{"compound": "CuGeP2", "space_group": "I-42d", "system": "-1% biaxial strain in the (001) plane", "method": "DFT-HSE06", "remark": "without LO-TO splitting", "top zone-centre optical mode [cm⁻¹]": 366}
{"compound": "cubic tantalum iridium silicide (TaIrSi)", "space_group": "F-43m", "method": "DFT-HSE06", "theoretical E_gap [eV]": 1.5}
{"compound": "Fe2CuAl3", "space_group": "P4/mmm", "method": "rVV10+SOC", "total magnetic moment per atom [μB/atom]": 0.0}
{"compound": "FeRhPt4", "space_group": "Amm2", "method": "DFT-r2SCAN", "remark": "doubtful", "lowest ω_opt(Γ) (< 0 if imaginary) [cm⁻¹]": 71.88}
{"compound": "hexagonal vanadium nickel carbide (VNiC)", "space_group": "P-62m", "system": "on the lattice of TiNiC", "method": "DFT-HSE06", "density of electronic states g(E) within roughly 0.2 eV on either side of the Fermi level [states/eV per atom]": 0.125, "degree of spin polarisation around EF [%]": 22.68, "largest local spin magnetic moment μ_spin [μB]": 1.234}
{"compound": "4H-silicon carbide", "expt.": "SiC (3C, F-43m): smallest direct gap 6.0 eV (298 K)", "method": "QSGW", "theoretical direct band gap [eV]": 4.743}
{"compound": "Zr4Ti2O3", "space_group": "C2/m", "method": "DFT-HSE06", "ΔEf [eV atom⁻¹]": -1.8}
{"compound": "tetragonal BeAg2SiTe4", "space_group": "I-42m", "method": "r²SCAN+rVV10", "theoretical E_gap [eV]": 0.4}
{"compound": "tetragonal CaMgAsBr", "space_group": "P4/nmm", "method": "optB88-vdW", "lowest ω_opt(Γ) (< 0 if imaginary) [cm⁻¹]": 23.51}
{"compound": "monoclinic LuScGe2O7", "space_group": "C2", "method": "r²SCAN+D3(BJ)", "remark": "doubtful: it includes the strain energy of another functional's geometry", "ΔEf [eV atom⁻¹]": -2.8}
{"compound": "triclinic InPO2S2", "space_group": "P1", "method": "EV93", "directionally averaged hole effective mass (harmonic mean) [m₀]": 1.478}
{"compound": "antiperovskite Sr3SnO", "space_group": "Pm-3m", "system": "-1.2% biaxial strain in the (001) plane", "method": "MACE-MPA-0 (machine-learned potential)", "remark": "without LO-TO splitting", "top zone-centre optical mode [cm⁻¹]": 234}
{"compound": "orthorhombic magnesium ditelluride", "space_group": "Pnnm", "expt.": "MgTe2 (Pa-3): volume 28.89 Å³/atom (diffraction)", "method": "PET-OMAD-S (machine-learned potential)", "mean atomic volume [Å³ per atom]": 30}
{"compound": "Ga2Al3P5", "space_group": "R3m", "system": "at 1 GPa", "method": "DFT-PBEsol", "lowest ω_opt(Γ) (< 0 if imaginary) [cm⁻¹]": 63.36, "average high-frequency dielectric constant": 9.148, "n∞ (orientational average)": 3.025, "refractive index difference ne − no": -0.019}
{"compound": "tetragonal LaRu2GeP", "space_group": "I4mm", "method": "DFT-HSE06", "remark": "without LO-TO splitting", "top zone-centre optical mode [cm⁻¹]": 364}
{"compound": "monoclinic In2Se2S", "space_group": "Cm", "method": "r²SCAN+D3(BJ)", "ρ_calc [g/cm^3]": 5.331, "avg. NN distance rNN [Å]": 2.567, "lattice parameter along the a axis [Å]": 19.61, "length of lattice vector b [Å]": 4.051, "lattice parameter c [Å]": 6.582, "β (conventional cell) [°]": 91.26}
{"compound": "orthorhombic Co-Ni-Ag-Ir compound CoNiAgIr", "space_group": "Pmm2", "system": "+1% uniaxial strain along [010], other dimensions held", "method": "PBEsol+DMFT", "maximum long-time d-shell magnetic moment in the paramagnetic phase [μB]": 1.272, "largest instantaneous d-electron local moment [μB]": 1.794, "quasiparticle mass renormalisation": 2.752}
{"compound": "AuI", "space_group": "F-43m", "expt.": "AuI (P42/ncm): volume 32.48 Å³/atom (diffraction)", "method": "DFT-r2SCAN", "mean atomic volume [Å³ per atom]": 34}
{"compound": "tetragonal cadmium cyanamide", "space_group": "I-42d", "system": "+0.75% biaxial strain in the (100) plane", "method": "DFT-PBEsol", "remark": "without LO-TO splitting", "top zone-centre optical mode [cm⁻¹]": 2059}
{"compound": "hexagonal barium cadmium selenide (BaCd3Se4)", "space_group": "P6_3/mmc", "method": "PBE0", "theoretical E_gap [eV]": 2.1}
{"compound": "BiSbAs2", "space_group": "R3m", "system": "+1% uniaxial strain along [1-100], other dimensions held", "method": "DFT (LDA)", "density of electronic states g(E) within roughly 0.2 eV on either side of the Fermi level [states/eV per atom]": 0.197, "strain energy [meV/atom]": 0.718, "stress along the uniaxial loading direction (positive for tension) [GPa]": 0.905}
{"compound": "cubic CaTiO3", "space_group": "Pm-3m", "expt.": "CaTiO3 (Pnma): volume 11.18 Å³/atom (diffraction)", "method": "DFT-PBEsol", "mean atomic volume [Å³ per atom]": 11}
{"compound": "HfAgNiAl", "space_group": "P63mc", "method": "DFT-r2SCAN", "300 K lattice-scattering resistivity in the basal plane [uOhm cm]": 32.66, "c-axis resistivity due to electron-phonon scattering at 300 K [uOhm cm]": 88.74, "e-ph coupling constant": 0.440, "average distance an electron travels between collisions at 300 K [nm]": 4.734}
{"compound": "monoclinic KNaYScTe4", "space_group": "P2/m", "method": "DFT-PBEsol", "ΔEf [eV atom⁻¹]": -1.3}